Formula; Symmetry; System; Theory; Remark; Result; experiment
ordered Mg0.5Zn0.5Te; I-42d; -; DFT-PBEsol; -; minimum optical phonon frequency ω_min at the Γ point (imaginary modes negative) 50.68 cm⁻¹; -
ordered RbNa0.5Li0.5Se; P-4m2; with the lattice vectors of Rb2NaLiS2; DFT-HSE06; -; calculated Eg (direct) 3.795 eV; -
ordered CaHg0.5Zn0.5Se2; R3m; -; GW (G₀W₀@HSE06); -; calculated band gap 1.77 eV; -
Sr2LaFeO6; Fm-3m; -; DFT-r2SCAN; not the ground state; atomic volume 14.1 Å³ per atom; -
CdIn2SiN4; I-42m; -; DFT (LDA); -; calculated band gap 0.67 eV; -
CsZnSb; R3m; -; DFT-PBEsol; -; "minimum optical phonon frequency ω_min at the Γ point (imaginary modes negative) 39.34 cm⁻¹; isotropic average of the lattice thermal conductivity tensor at room temperature 1.399 W/(m·K); basal-plane (⊥ c) lattice thermal conductivity at room temperature 1.736 W/(m·K); lattice thermal conductivity κL along c at room temperature 0.724 W/(m·K); average lattice thermal conductivity of the isotopically pure crystal at room temperature 1.422 W/(m·K)"; -
NiCuAs2; P-3m1; -; PBEsol+DMFT; -; calculated band gap 0.00 eV; -
Cd2MgZn3S6; P1; -; DFT-PBEsol; -; static relative permittivity 8.9; -
Sn3ZrSe8; P-3m1; -; SOGGA; -; calculated band gap 0.34 eV; -
Zn4GeSe5; I4; -; vdW-DF2; -; formation energy per atom -0.46 eV per atom; -
IrSn; Cmcm; -; BEEF-vdW; -; atomic volume 20.2 Å³ per atom; IrSn (P63/mmc): volume = 19.05 Å³/atom (diffraction)
gallium niobate; C2/m; -; r²SCAN+rVV10; -; atomic volume 12.4 Å³ per atom; GaNbO4 (C2): volume = 12.59 Å³/atom (diffraction)
L21 MnCo2Si; -; -; PBEsol+DMFT; -; "largest lasting magnetic moment of any d shell in the paramagnetic regime 3.303 μB; maximum short-time (τ = 0) d-shell moment 3.503 μB"; -
ordered Sc0.5Ga0.5N; P2/m; +2.4% equibiaxial strain in (100); RS-DDH; -; calculated Eg (direct) 2.138 eV; -
NaCrTiS4; Cm; at a pressure of 2.5 GPa; HISS; -; maximum local spin moment 2.935 μB; -
MgTiCu2Ga2; P-3m1; -; DFT-r2SCAN; -; ρλ along the c-axis 13.59 10⁻¹⁶ Ω m²; -